Simulation summary

HSE06 gives monoclinic Cd2Si2P3As (space group C2, #5) a transverse speed of sound in a polycrystal of 3.119 km/s and an elastic Debye temperature of 369.7 K.

r2SCAN predicts that cubic PdCu4Sb (space group F-43m, #216) has a volume of 14 Å³ per atom.

vdW-DF2 predicts that tetragonal Ag2CdGeS4 (space group I-4, #82) has an energy of formation of -0.5 eV per atom.

LDA predicts that orthorhombic B3P2Sb (space group Imm2, #44) has a volume of 13 Å³ per atom.

r2SCAN+rVV10+SOC predicts that tetradymite (Bi2Te2S) (space group R-3m, #166) (under uniaxial strain of -3% in the [11-20] direction) has a volume of 31 Å³ per atom. In the lab, unstrained Bi2Te2S (R-3m) shows a volume of 32.29 Å³/atom (diffraction).

HSE06 gives Ag2In2SeS3 (space group C2) an energy of formation of -0.5 eV per atom.

PBEsol gives monoclinic Sr2LaYAg2Se6 (space group Cm, #8) (same cell size and shape as Sr2YLuAg2Se6) (remark: without LO-TO splitting) a top optical phonon of 207 cm⁻¹.

PBEsol predicts that tetragonal Al2Se5 (space group I4/m, #87) (remark: doubtful) has a hole mass (harmonic mean over directions) of 0.692 m_e.